Task: estimate the PBEsol result for TaIr₃Al₂ (P4/mmm) (remark: without LO-TO splitting).
Answer: highest phonon wavenumber at q = 0 (without LO–TO splitting) 404 cm⁻¹

Task: estimate the SevenNet-0 (machine-learned potential) result for Sc₄PAsBi₂ (P2/m) (shear strain of +1.8% between the [010] and [001] directions) (remark: without LO-TO splitting).
Answer: highest phonon wavenumber at q = 0 (without LO–TO splitting) 297 cm⁻¹

Q: What does LDA give for Al₂PSb (R3m) (+2.4% equibiaxial strain in (0001))?
A: The E_strained − E_unstrained is 11.72 meV per atom and the direction-averaged in-plane stress σip (positive for tension) is 3.235 GPa.

Q: What does WC give for HfZrTa₂V₄Ge₄ (I4mm)?
A: The density of states within about 0.4 eV of the Fermi energy is 0.502 states/eV per atom.

Task: estimate the HISS result for Cu₂ZnSnS₂Te₂ (Fmm2) (at 4 GPa).
Answer: theoretical bandgap 0.91 eV

Q: What does HSEsol give for RhPtAl₂ (Cmmm)?
A: The minimum optical phonon frequency ω_min at the Γ point (imaginary modes negative) is 16.37 cm⁻¹.

Q: What does optB88-vdW give for SrCa₃F₈ (Pm3̄m)?
A: The theoretical bandgap is 7.05 eV.

Task: estimate the PBEsol result for CdPb₃Te₄ (Pmm2).
Answer: bulk modulus B 39 GPa

Task: estimate the MACE-MPA-0 (machine-learned potential) result for Zr₃IrNi₂Zn₃ (P6̄2m).
Answer: E_form -0.48 eV per atom

Task: estimate the r2SCAN+SOC result for Ru2CuPtO8 (Immm).
Answer: V/N 10.4 A^3/atom

Q: What does PBEsol give for W₆RuCo (Pm3̄)?
A: The density of states within about 0.2 eV of the Fermi energy is 1.140 states/eV per atom, the polycrystalline shear modulus in the Voigt-Reuss-Hill approximation is 137.9 GPa, the E_Hill is 361.1 GPa, the elastic stiffness c11 is 613.2 GPa, the elastic stiffness c12 is 167.4 GPa and the elastic stiffness c44 is 98.91 GPa.

Task: estimate the PBEsol+U result for NdTeF (Cmme).
Answer: magnetic moment 0.00 μB/atom

Q: What does PBEsol give for BaPd2Al (P63/mmc)?
A: The minimum optical phonon frequency ω_min at the Γ point (imaginary modes negative) is 30.80 cm⁻¹, the ρph(300 K) in the ab plane is 17.74 μΩ-cm, the c-axis ρe-ph at 300 K is 91.15 μΩ-cm, the total EPC strength λ is 0.345 and the electron mean free path at 300 K is 7.171 nm.

Task: estimate the TM result for Sc4IrAu (P4/mmm) (on the lattice of Ti4IrAu).
Answer: density of states within about 0.2 eV of the Fermi energy 0.565 states/eV per atom, spin polarisation near the Fermi level -5.89 % and largest local magnetic moment (spin contribution) 0.571 μ_B

Q: What does PET-OMAD-S (machine-learned potential) give for TiRhPtAu (Pmmm)?
A: The V/N is 14.9 A^3/atom.

Task: estimate the HSE06 result for BaGe₂Te₃ (P3̄m1).
Answer: volumetric mass density 5.792 g/cm^3, average nearest-neighbour interatomic distance 3.111 angstrom, unit-cell parameter a 4.439 angstrom, c 11.18 angstrom and average distance from the Ge site to its 6 nearest neighbors 3.049 angstrom

Task: estimate the PET-OMAD-S (machine-learned potential) result for Cd₂Zn₃S₄Se (R3m).
Answer: polycrystalline shear modulus in the Voigt-Reuss-Hill approximation 23.73 GPa, E_Hill 63.51 GPa, elastic stiffness c11 96.59 GPa, elastic stiffness c12 50.70 GPa, elastic stiffness c13 43.27 GPa and elastic stiffness c33 122.8 GPa

Task: estimate the PBEsol result for Zr₃MoPt₂ (P4/mmm).
Answer: density of states within about 0.2 eV of the Fermi energy 0.877 states/eV per atom, polycrystalline shear modulus in the Voigt-Reuss-Hill approximation 41.65 GPa, E_Hill 115.9 GPa, elastic stiffness c11 244.3 GPa, elastic stiffness c12 156.7 GPa and elastic stiffness c13 138.1 GPa

Task: estimate the r2SCAN+SOC result for MgGaTlSe₂Te₂ (C2) (shear strain of +1.5% between the [001] and [010] directions).
Answer: E_strained − E_unstrained 0.421 meV per atom and τ_shear 0.291 GPa

Task: estimate the GFN1-xTB (tight binding) result for B5N2P2As (I-4m2).
Answer: bulk modulus B 210 GPa

Q: What does HISS give for Ag₃NbS₂TeSe (Cm) (+2% equibiaxial strain in (001))?
A: The theoretical bandgap is 2.26 eV.

When unstrained PtCoO2 (delafossite 3R, R-3m) is measured, the band gap is 0 eV (metallic, no gap).
Task: estimate the HSE06 result for PtCoO₂ delafossite (+2.4% equibiaxial strain in (0001)).
Answer: theoretical bandgap 0.00 eV

Q: What does HSE06 give for KCuS (P6₃/mmc)?
A: The theoretical minimum direct band gap is 1.640 eV.

Task: estimate the r2SCAN+D4 result for MgH₂CdO₂Cl₂ (P3m1).
Answer: me* 0.41 m_0